PBE+D3(BJ) gives a 2D form of lead tin oxide PbSn3O4 [Pmm2, no. 25] (2L) (remark: doubtful) an E_vac − E_VBM of 4.93 eV. GGA-PBEsol predicts that the (11-20) facet of calcium cadmium phosphide CaCd2P2 [P-3m1, no. 164] (slab thickness = 4.3 Å) has an E_vac − E_VBM of 4.71 eV. DFT-LDA predicts that Ba substituting for Cs in CsKF2 [P4/mmm] (1 in 8) (remark: doubtful: it includes the strain energy of another functional's geometry) has a substitutional energy of -0.03 eV. GGA-PBE gives the manganese platinum telluride MnPtTe2 [P-3m1, no. 164] a magnetic moment per atom of 0.92 μ_B/atom. r²SCAN predicts that a (010) thin film of iron nickel boride FeNiB (~8 Å slab cut parallel to {100} of the tetragonal parent structure, with Co occupying the outermost Fe sites) has a WF of 4.09 eV. GGA-PBE gives neutral V_O in disilicon dinitride oxide [Cmc21, no. 36] (30-atom simulation cell, with respect to the elemental phases) (remark: doubtful) an E_f of 5.49 eV. HSE06@PBE gives Ge_As in chalcopyrite magnesium silicon arsenide (1-in-16 replacement) a calculated largest energy gap near the Fermi level of 0.788 eV, a calculated HOMO-LUMO energy gap ΔE_HL of 0.675 eV, a net spin magnetic moment per cell of 1 μB and a highest spin moment of any atom of 0.132 μB. In experiments on undoped MgSiAs2 (I-42d), the band gap is 1.83 eV. GGA-PBEsol predicts that a ferroelectric lithium niobate(11-20) slab [R3c, no. 161] (slab thickness = 7.7 Å) has a CBM depth below vacuum of 4.30 eV. In the lab, LiNbO3 (R3c) shows an electron affinity of 1.5 eV. PET-OMat-S (machine-learned potential) predicts that neutral S_i in Tl3SbS3 [R3m, no. 160] (28-atom simulation cell, with respect to the elemental phases) has an E_f of 0.42 eV. GGA-PBE predicts that neutral V_Ru in intermetallic MoRu [P-6m2, no. 187] (supercell size: 36 atoms, chemical potential limit: Mo-rich) has an E_f of 2.88 eV. MACE-MPA-0 (machine-learned potential) gives SnGeSTe [Cm, no. 8] a highest phonon frequency at q = 0 for the cell used in the calculation of 199.4 cm-1. GGA-PBE gives Cd6Se3Te2S [Cm, no. 8] (remark: doubtful: it includes the strain energy of another functional's geometry) a formation enthalpy of -0.56 eV atom⁻¹. GGA-PBE predicts that intermetallic Ni3Au2Ag3Sn4 [P2/m, no. 10] has a mean atomic volume of 18.4 A^3/atom. MACE-MPA-0 (machine-learned potential) gives neutral V_O (site 8 of 8) in magnesium gallium aluminum oxide Mg2GaAl3O8 [Cm, no. 8] (28-atom simulation cell, with respect to the elemental phases) an E_f of 5.75 eV. GGA-PBEsol gives a 15R-zinc sulfide(11-20) slab (slab thickness = 5.7 Å) a surface energy σ of 0.54 J/m². SevenNet-l3i5 (machine-learned potential) predicts that a neutral Al-on-Ga antisite (next to 4 N) in Ga2Al2N3P [Pmm2] (32-atom cell, from the pure elements) has an E_f of -1.93 eV.